Within PET-OMat-S (machine-learned potential), ScBiFe2O6 in R3, No. 146 (+4.5% equibiaxial strain in (0001)) is found to have an energy relative to the unstrained cell of 45.80 meV/atom and a mean in-plane stress, positive in tension of 12.82 GPa. Measurements on unstrained GeO2 (rutile, P42/mnm) find a band gap of 4.68 eV (10 K, optical absorption). rutile GeO2 (under uniaxial strain of -2% in the [100] direction) was studied in PBE, where its computed band gap equals 1.7 eV. Rb2PdAgF6 in I4/mmm, No. 139 (under uniaxial strain of -1% in the [001] direction) was studied in PBEsol, where its lattice constant a equals 6.127 Å, its lattice constant c equals 8.585 Å, its density equals 5.144 g/cm³, its mean distance to the nearest neighbour equals 2.266 Å, its shortest distance from Ag to its first shell of neighbours equals 2.187 Å and its longest distance from Ag to its first shell of neighbours equals 2.301 Å. Experiment gives unstrained InP (F-43m) a volume of 25.41 Å³/atom (diffraction). zinc-blende InP (-0.5% equibiaxial strain in (001)) was studied in GFN1-xTB (tight binding), where its volume equals 27 Å³/atom. W2MoO9 in Cmmm, No. 65 (under uniaxial strain of +3% in the [001] direction) was studied in PBE, where its longest distance from O to its first shell of neighbours equals 1.972 Å and its mean transverse strain equals -0.197 %. Within HSE06@PBE, PbHgTe2 in R3m, No. 160 ((0001) in-plane biaxial strain of +3.6%, no out-of-plane cell relaxation) is found to have a computed band gap of 0.6 eV. CsCl-type LiHg in Pm-3m, No. 221 was studied in LDA, where its density of states within about 0.2 eV of the Fermi level equals 0.279 states/eV per atom and its mean Fermi velocity equals 12.25 10⁵ m/s. A two-dimensional structure of VOBr was studied in revPBE, where its work function equals 5.0 eV. TaVC2 in P-6m2, No. 187 was studied in SCAN, where its computed band gap equals 0.0 eV. In the lab, unstrained Mg2Si (Fm-3m) shows a highest zone-centre phonon of 266.9 cm⁻¹ (300 K, infrared-active TO mode). Within PBEsol, beta-Mg2Si (in the Mg2Ge lattice) (remark: without LO-TO splitting) is found to have a highest zone-center phonon of 271 cm-1. LaLu5Al2O12 in Cm was studied in PBE (remark: doubtful: it includes the strain energy of another functional's geometry), where its formation energy equals -3.4 eV/atom. When ZrAg (P4/nmm) is measured, the volume is 19.85 Å³/atom (diffraction). Within LDA, B11 ZrAg in P4/nmm, No. 129 is found to have a volume of 19 Å³/atom. Within HSE06, a two-dimensional structure of WSSe (remark: doubtful) is found to have an ionization potential of 6.2 eV. RuCoIrPdSi8 in Pmm2 was studied in r²SCAN (remark: doubtful: it includes the strain energy of another functional's geometry), where its formation energy equals -0.4 eV/atom. GeZrO4 in P-4m2, No. 115 was studied in PBE (remark: doubtful), where its hole mass (harmonic mean over directions) equals 1.557 m_e. Pb3SeO6 in Cmcm was studied in rev-vdW-DF2 (remark: doubtful), where its hole mass (harmonic mean over directions) equals 2.906 m_e. Within PW91, NaZn2 in P6/mmm, No. 191 (external pressure of 4 GPa) (remark: doubtful) is found to have a mean Fermi velocity of 9.518 10⁵ m/s. Within PBE, Ni3Sn in R-3m, No. 166 is found to have a density of 8.558 g/cm³, a mean distance to the nearest neighbour of 2.515 Å, a lattice constant a of 2.931 Å, a lattice constant c of 23.06 Å and a mean distance from the Sn site to its 12 nearest neighbours of 2.794 Å. CaGa4O7 in C2/c, No. 15 (+1% equibiaxial strain in (001)) was studied in GFN1-xTB (tight binding), where its energy relative to the unstrained cell equals 1.194 meV/atom and its mean in-plane stress, positive in tension equals 1.428 GPa. Within PBE, CuPt-ordered GaAlAs2 (under uniaxial strain of -1.5% in the [1-100] direction) is found to have a mean transverse strain of 0.361 %. GeSi3C4 in P3m1, No. 156 (-0.75% equibiaxial strain in (0001)) was studied in PET-MAD-S 1.6 (machine-learned potential), where its volume equals 11 Å³/atom. GeSi3C3Sn in Pm (-0.75% uniaxial strain along [001]) was studied in LDA, where its volume equals 13 Å³/atom. AuSbS2 in C2/c, No. 15 (in the AgSbS2 lattice) was studied in PBE, where its hole mass (harmonic mean over directions) equals 0.418 m_e. Within PBE+U, BaCoMn2O6 in C2/m, No. 12 is found to have a largest spin moment on one atom of 3.600 μB. Sr4V2TlO9 in Fmm2, No. 42 was studied in PBE+U, where its magnetic moment equals 0.1 μB/atom. TiNbSi2 in Immm (-0.5% biaxial strain in the (001) plane) was studied in PBEsol, where its longest distance from Si to its first shell of neighbours equals 2.938 Å and its strain normal to the (001) plane equals 0.527 %. Within PBE, CSn2N4 in Pm, No. 6 is found to have a computed band gap of 0.1 eV. Within PBEsol, Na6ZnGa2 in C2/m, No. 12 is found to have a mean distance from the Ga site to its first shell of neighbours of 2.428 Å. Within PBEsol, eta-AuSn4 in Ccce, No. 68 (-0.75% equibiaxial strain in (001)) (remark: doubtful) is found to have an energy relative to the unstrained cell of 1.185 meV/atom. GeSi3 in Pm, No. 6 (-1.5% equibiaxial strain in (001)) was studied in MACE-MPA-0 (machine-learned potential), where its volume equals 21 Å³/atom. SnGe3 in P-3m1, No. 164 was studied in GFN1-xTB (tight binding), where its lowest optical phonon at the zone centre (negative if imaginary) equals 29.36 cm⁻¹. A two-dimensional structure of TiSe2 was studied in PBEsol, where its lattice constant a equals 3.460 Å, its mean distance to the nearest neighbour equals 2.532 Å, its height between the outermost atoms equals 3.112 Å, its shortest distance from Se to its first shell of neighbours equals 2.532 Å and its longest distance from Se to its first shell of neighbours equals 2.532 Å.